DFT results

Compound & Space group & System & Theory & Remark & Result & experiment \\
\hline
Pr$_4$MnOs & No. 119 & - & PBE & - & lattice parameter a 9.938 Å; length of lattice vector c 14.01 Å & - \\
Si$_5$GeN$_8$ & No. 6 & biaxial ε$_∥$ = -1.5%, (001) plane & PBE & - & lattice parameter a 7.603 Å; b-axis length 2.910 Å; length of lattice vector c 7.778 Å; ρ 3.593 g/cm³; average nearest-neighbor distance 1.740 Å; shortest bond length from Si to its first coordination sphere 1.724 Å & - \\
Cs$_2$MnTe$_2$ & No. 72 & [010] axis strained uniaxially by -1.5% & r2SCAN & - & lattice parameter a 8.049 Å; b-axis length 15.20 Å; length of lattice vector c 7.275 Å; ρ 4.299 g/cm³; average nearest-neighbor distance 3.220 Å; shortest bond length from Mn to its first coordination sphere 2.782 Å & Cs2MnTe2 (Ibam): a = 7.963, b = 15.198, c = 7.139 Å (crystal structure determination, on the paper's own axes) \\
Lu2CdS4 & Fd-3m & - & r2SCAN & - & lattice parameter a 11.08 Å; ρ 5.774 g/cm³; average nearest-neighbor distance 2.591 Å; shortest bond length from Lu to its first coordination sphere 2.681 Å; longest center-to-vertex distance in the Lu coordination polyhedron 2.681 Å & a = 11.045 Å (spinel), density 5.85 g/cm³ (spinel) \\
pyrite-type PdSe$_2$ & - & [111] axis strained uniaxially by -2% & PBEsol & - & lattice parameter a 6.143 Å; ρ 7.577 g/cm³; average nearest-neighbor distance 2.489 Å; shortest bond length from Pd to its first coordination sphere 2.551 Å; longest center-to-vertex distance in the Pd coordination polyhedron 2.584 Å; strain averaged over the two transverse directions 0.749 % & unstrained PdSe2 (distorted pyrite-type orthorhombic, Pbca): density 6.77 g/cm³ \\
Zn$_4$Sn$_2$SiGeN$_8$ & No. 1 & biaxial ε$_∥$ = -1%, (001) plane & PBE & - & lattice parameter a 5.298 Å; b-axis length 5.601 Å; length of lattice vector c 6.643 Å; ρ 5.995 g/cm³; average nearest-neighbor distance 1.905 Å; shortest bond length from Zn to its first coordination sphere 2.023 Å & - \\
Ba$_3$Al$_3$SiGe$_2$ & No. 155 & biaxial ε$_∥$ = +3%, (0001) plane & PBE & - & lattice parameter a 7.795 Å; length of lattice vector c 15.25 Å; ρ 4.136 g/cm³; average nearest-neighbor distance 2.927 Å; shortest bond length from Si to its first coordination sphere 2.561 Å; longest center-to-vertex distance in the Si coordination polyhedron 2.561 Å & - \\
CoNiGe$_2$ & No. 26 & biaxial ε$_∥$ = +2%, (100) plane & PBE & - & lattice parameter a 3.317 Å; b-axis length 6.062 Å; length of lattice vector c 5.405 Å; ρ 8.033 g/cm³; average nearest-neighbor distance 2.350 Å; shortest bond length from Ni to its first coordination sphere 2.360 Å & - \\
WRe$_2$S$_3$Se$_3$ & - & two-dimensional crystal & PBEsol & - & lattice parameter a 3.100 Å; b-axis length 17.34 Å; average nearest-neighbor distance 2.418 Å; thickness excluding van der Waals radii 3.440 Å; shortest bond length from W to its first coordination sphere 2.415 Å; longest center-to-vertex distance in the W coordination polyhedron 2.549 Å & - \\
W$_3$MoB$_8$ & No. 156 & [0001] axis strained uniaxially by +1.6% & PBE & - & lattice parameter a 3.007 Å; length of lattice vector c 14.27 Å; ρ 10.90 g/cm³; average nearest-neighbor distance 1.941 Å; shortest bond length from W to its first coordination sphere 2.232 Å; longest center-to-vertex distance in the W coordination polyhedron 2.399 Å & - \\
EuGeN$_2$ & No. 156 & [1$\bar{1}$00] axis strained uniaxially by +1.2% & PBEsol & - & lattice parameter a 3.501 Å; length of lattice vector c 5.854 Å; ρ 6.804 g/cm³; average nearest-neighbor distance 1.987 Å; shortest bond length from N to its first coordination sphere 1.810 Å; longest center-to-vertex distance in the N coordination polyhedron 2.107 Å & - \\
cubic WO$_3$ & - & - & PBEsol & - & lattice parameter a 3.808 Å; ρ 6.971 g/cm³; average nearest-neighbor distance 1.904 Å; shortest interatomic distance involving W 1.904 Å & a = 3.772 Å (powder); WO3 (P21/c): density 7.16 g/cm³ \\
Fe$_3$NiC$_4$ & No. 8 & - & PBE & doubtful & lattice parameter a 7.421 Å & - \\
CSi$_5$ & No. 44 & at a pressure of 2 GPa & PBEsol & - & lattice parameter a 3.517 Å; b-axis length 10.77 Å; length of lattice vector c 5.067 Å; ρ 2.638 g/cm³; average nearest-neighbor distance 2.050 Å; mean C-site bond distance (CN = 4) 1.955 Å & - \\
KLiTa$_2$O$_6$ & No. 146 & biaxial ε$_∥$ = +1.2%, (0001) plane & PBE & - & lattice parameter a 5.701 Å; length of lattice vector c 13.96 Å; ρ 6.385 g/cm³; average nearest-neighbor distance 2.029 Å; shortest bond length from K to its first coordination sphere 2.758 Å; longest center-to-vertex distance in the K coordination polyhedron 2.945 Å & - \\
Cd$_3$HgZnSe$_5$ & No. 1 & Cm configuration, 33% heteroatomic pairs & r2SCAN & - & lattice parameter a 4.261 Å; b-axis length 6.056 Å; length of lattice vector c 11.33 Å; ρ 5.997 g/cm³; average nearest-neighbor distance 2.577 Å & - \\
SrCaZrTiO6 & I-4 & - & PBE & - & lattice parameter a 5.609 Å; length of lattice vector c 8.120 Å; ρ 4.716 g/cm³; average nearest-neighbor distance 2.100 Å & - \\
3R-WSe$_2$ & No. 160 & at a pressure of 3 GPa & PBE+D3(BJ) & - & lattice parameter a 3.254 Å; length of lattice vector c 18.53 Å; ρ 10.02 g/cm³; average nearest-neighbor distance 2.523 Å; shortest bond length from Se to its first coordination sphere 2.522 Å; longest center-to-vertex distance in the Se coordination polyhedron 2.524 Å & WSe2 (hexagonal, P63/mmc) at ambient pressure: density 9 g/cm³ \\
NaV$_3$Fe$_2$O$_8$ & No. 160 & - & PBE+U & - & lattice parameter a 6.105 Å; length of lattice vector c 15.03 Å & - \\
SrRuO3 & I4/mcm & +3% uniaxial strain along [001] & PBE & - & lattice parameter a 5.513 Å; length of lattice vector c 8.274 Å; ρ 6.252 g/cm³; average nearest-neighbor distance 2.124 Å; shortest bond length from O to its first coordination sphere 1.990 Å; longest center-to-vertex distance in the O coordination polyhedron 2.068 Å & unstrained SrRuO3 (orthorhombic, Pnma): density 6.484 g/cm³ \\
TiO$_2$ & No. 154 & - & PBEsol & - & lattice parameter a 5.712 Å; length of lattice vector c 6.274 Å; ρ 2.244 g/cm³; average nearest-neighbor distance 1.808 Å; shortest bond length from Ti to its first coordination sphere 1.808 Å; longest center-to-vertex distance in the Ti coordination polyhedron 1.808 Å & TiO2 (rutile, P42/mnm): density 4.25 g/cm³ (from X-ray cell) \\
Na$_2$MnSi$_2$O$_6$ & No. 43 & - & PBE+U & - & lattice parameter a 7.234 Å; b-axis length 22.02 Å; length of lattice vector c 7.655 Å & - \\
calcite-type GaBO$_3$ & - & - & r2SCAN & - & lattice parameter a 4.572 Å; length of lattice vector c 14.20 Å; ρ 4.982 g/cm³; average nearest-neighbor distance 1.500 Å; shortest bond length from Ga to its first coordination sphere 1.992 Å; longest center-to-vertex distance in the Ga coordination polyhedron 1.992 Å & a = 4.566, c = 14.176 Å (100 K, diffraction) \\
CdGeI$_4$ & No. 6 & [010] axis strained uniaxially by -1.5% & PBE+D3(BJ) & - & lattice parameter a 7.327 Å; b-axis length 4.172 Å; length of lattice vector c 20.68 Å; ρ 5.458 g/cm³; average nearest-neighbor distance 2.993 Å; shortest bond length from I to its first coordination sphere 2.990 Å & - \\
Mn$_2$Ge$_2$O$_7$ & No. 12 & - & PBE+U & - & lattice parameter a 6.987 Å; b-axis length 8.368 Å; length of lattice vector c 5.073 Å; conventional unit cell angle β 110.3 degrees & - \\
W$_2$Sn$_2$S$_3$Se$_5$ & No. 156 & at a pressure of 8 GPa & PBE+D3(BJ) & - & lattice parameter a 3.332 Å; length of lattice vector c 23.44 Å; ρ 8.075 g/cm³; average nearest-neighbor distance 2.555 Å; shortest bond length from W to its first coordination sphere 2.436 Å; longest center-to-vertex distance in the W coordination polyhedron 2.533 Å & - \\
Al4Se3S & P3m1 & -1.5% biaxial strain in the (0001) plane & PBE+D3(BJ) & - & lattice parameter a 3.629 Å; length of lattice vector c 16.25 Å; ρ 3.378 g/cm³; average nearest-neighbor distance 2.402 Å; shortest bond length from S to its first coordination sphere 2.335 Å; longest center-to-vertex distance in the S coordination polyhedron 2.335 Å & - \\
Mg$_3$SbBi & No. 156 & biaxial ε$_∥$ = -1.6%, (0001) plane & PBEsol & - & lattice parameter a 4.530 Å; length of lattice vector c 7.328 Å; ρ 5.148 g/cm³; average nearest-neighbor distance 2.884 Å; shortest bond length from Bi to its first coordination sphere 2.858 Å; longest center-to-vertex distance in the Bi coordination polyhedron 3.092 Å & - \\
NiAuSi$_4$ & No. 123 & at a pressure of 3 GPa & PBE & - & lattice parameter a 3.874 Å; length of lattice vector c 6.187 Å; ρ 6.580 g/cm³; average nearest-neighbor distance 2.406 Å; shortest bond length from Au to its first coordination sphere 2.599 Å; longest center-to-vertex distance in the Au coordination polyhedron 2.599 Å & - \\
PrFe$_3$Ni & No. 62 & - & PBE & - & lattice parameter a 7.823 Å; b-axis length 4.029 Å; length of lattice vector c 10.27 Å & - \\
HfNb$_2$TiO$_8$ & No. 6 & [100] axis strained uniaxially by +2.4% & r2SCAN & - & lattice parameter a 4.914 Å; b-axis length 3.027 Å; length of lattice vector c 9.437 Å; ρ 6.390 g/cm³; average nearest-neighbor distance 1.999 Å; shortest bond length from Ti to its first coordination sphere 1.957 Å & - \\
Hf$_2$ZrNiSi$_4$ & No. 6 & [010] axis strained uniaxially by +2% & r2SCAN & - & lattice parameter a 5.097 Å; b-axis length 3.828 Å; length of lattice vector c 6.778 Å; ρ 7.905 g/cm³; average nearest-neighbor distance 2.487 Å; shortest bond length from Si to its first coordination sphere 2.289 Å & - \\